Within DFT-PBEsol, BaSrRu2O6 in Imm2 (+1.5% [001] uniaxial strain, lateral dimensions fixed) is found to have an electronic density of states near the Fermi level (within about 0.2 eV) of 0.492 states/eV per atom, a spin polarization P close to the Fermi level of -10.59 %, a maximum spin magnetic moment on a single atom of 1.192 Bohr magnetons, a strain energy per atom of 2.345 meV/atom and a uniaxial normal stress (compression negative) of 4.226 GPa.
Cr2Pd2AgAu3 in Fmmm was studied in DFT (r2SCAN), where its electronic density of states near the Fermi level (within about 0.2 eV) equals 0.465 states/eV per atom, its spin polarization P close to the Fermi level equals 67.69 %, its G_Hill equals 46.53 GPa, its aggregate Young's modulus Y (VRH) equals 125.8 GPa, its maximum spin magnetic moment on a single atom equals 3.914 Bohr magnetons and its ν_VRH equals 0.352.
Within hybrid DFT (HSE06), Ru3Pt in Imm2 (+1.5% [100]/[010] shear strain) is found to have an electronic density of states near the Fermi level (within about 0.2 eV) of 0.784 states/eV per atom, an average electron speed at the Fermi level of 5.038 10⁵ m/s, a strain energy per atom of 1.159 meV/atom and a shear component of the stress tensor of 1.807 GPa.
SmCo3B2 in P6/mmm was studied in WC, where its electronic density of states near the Fermi level (within about 0.2 eV) equals 1.918 states/eV per atom, its spin polarization P close to the Fermi level equals 72.34 % and its maximum spin magnetic moment on a single atom equals 5.361 Bohr magnetons.
rock-salt TaC in Fm-3m was studied in AM05, where its electronic density of states near the Fermi level (within about 0.2 eV) equals 0.309 states/eV per atom and its average electron speed at the Fermi level equals 9.700 10⁵ m/s.
W6PtRh in P4/mmm was studied in r2SCAN+rVV10, where its electronic density of states near the Fermi level (within about 0.2 eV) equals 0.845 states/eV per atom.
Within MN12-L, Ti5ZnGa2 in I4/mmm is found to have an electronic density of states near the Fermi level (within about 0.2 eV) of 0.847 states/eV per atom.
Nb6AlGa in Pm-3 was studied in DFT (LDA), where its electronic density of states near the Fermi level (within about 0.2 eV) equals 1.451 states/eV per atom.
Within hybrid DFT (HSE06), Sr2HfNbS6 in P4/mmm (remark: doubtful: the k-mesh, or the interpolation on it, may be too coarse) is found to have an electronic density of states near the Fermi level (within about 0.2 eV) of 0.129 states/eV per atom.
WRuCo in P63/mmc was studied in hybrid DFT (HSE06), where its electronic density of states near the Fermi level (within about 0.2 eV) equals 0.340 states/eV per atom.
Within PBEsol+SOC, Cs2MoF6 in P-3m1 is found to have an electronic density of states near the Fermi level (within about 0.2 eV) of 0.862 states/eV per atom, a maximum spin magnetic moment on a single atom of 1.662 Bohr magnetons and a largest single-atom μ_orb (magnitude) of 0.283 Bohr magnetons.
Within DFT-PBEsol, MoCuAl2 in P4/mmm (+1.2% biaxial strain in the (100) plane) is found to have an electronic density of states near the Fermi level (within about 0.2 eV) of 0.670 states/eV per atom, an average electron speed at the Fermi level of 3.193 10⁵ m/s, a strain energy per atom of 2.244 meV/atom and an average in-plane stress (tensile positive) of 2.074 GPa.
CaFeSb2 in P4/nmm was studied in MS-B86bl, where its electronic density of states near the Fermi level (within about 0.2 eV) equals 0.492 states/eV per atom and its maximum spin magnetic moment on a single atom equals 2.618 Bohr magnetons.
Fe3GaSn2 in P6/mmm was studied in DFT-PBEsol (remark: not the ground state), where its electronic density of states near the Fermi level (within about 0.2 eV) equals 0.525 states/eV per atom, its spin polarization P close to the Fermi level equals -44.30 %, its G_Hill equals 69.40 GPa, its aggregate Young's modulus Y (VRH) equals 177.7 GPa, its elastic stiffness coefficient c11 equals 241.3 GPa and its elastic stiffness coefficient c12 equals 116.7 GPa.
Ni4Ag3 in I4/mmm was studied in BEEF-vdW, where its electronic density of states near the Fermi level (within about 0.2 eV) equals 1.212 states/eV per atom, its spin polarization P close to the Fermi level equals -69.48 % and its maximum spin magnetic moment on a single atom equals 0.556 Bohr magnetons.
In3GaNAs3 in R3m (pressure: 4 GPa) was studied in DFT-PBEsol, where its electronic density of states near the Fermi level (within about 0.2 eV) equals 0.138 states/eV per atom.
Within SCAN, Zr3SSe3Te2 in P3m1 (-1.2% (0001) biaxial strain) is found to have an electronic density of states near the Fermi level (within about 0.2 eV) of 0.222 states/eV per atom.
Sc2OsPd in P4/mmm was studied in DFT-PBEsol, where its electronic density of states near the Fermi level (within about 0.2 eV) equals 0.313 states/eV per atom, its G_Hill equals 66.58 GPa, its aggregate Young's modulus Y (VRH) equals 173.9 GPa, its elastic stiffness coefficient c11 equals 254.1 GPa, its elastic stiffness coefficient c12 equals 99.86 GPa and its elastic stiffness coefficient c13 equals 105.5 GPa.
fcc elemental tantalum was studied in DFT-PBEsol, where its electronic density of states near the Fermi level (within about 0.2 eV) equals 1.200 states/eV per atom and its average electron speed at the Fermi level equals 5.758 10⁵ m/s.
L10 CoPt (+1.5% (001) biaxial strain) was studied in DFT-PBEsol, where its electronic density of states near the Fermi level (within about 0.2 eV) equals 1.189 states/eV per atom, its average electron speed at the Fermi level equals 3.717 10⁵ m/s, its spin polarization P close to the Fermi level equals -63.85 %, its maximum spin magnetic moment on a single atom equals 1.856 Bohr magnetons, its orbital part of the moment on the most strongly magnetic element equals 0.090 Bohr magnetons and its strain energy per atom equals 6.939 meV/atom. In experiments on CoPt (P4/mmm), the ordered moment is 1.7 μB (for Co, on a powder).
Ir3Pt2Ni in C2/m was studied in DFT (LDA), where its electronic density of states near the Fermi level (within about 0.2 eV) equals 1.310 states/eV per atom.
Within DFT (r2SCAN), Li3MgIn4 in P-4m2 is found to have an electronic density of states near the Fermi level (within about 0.2 eV) of 0.332 states/eV per atom.
Within DFT (r2SCAN), Co6Al in R-3 is found to have an electronic density of states near the Fermi level (within about 0.2 eV) of 0.970 states/eV per atom, a spin polarization P close to the Fermi level of -69.64 % and a maximum spin magnetic moment on a single atom of 1.903 Bohr magnetons.
Within vdW-DF3-opt2, V2ReS6 in Cm is found to have an electronic density of states near the Fermi level (within about 0.2 eV) of 0.438 states/eV per atom.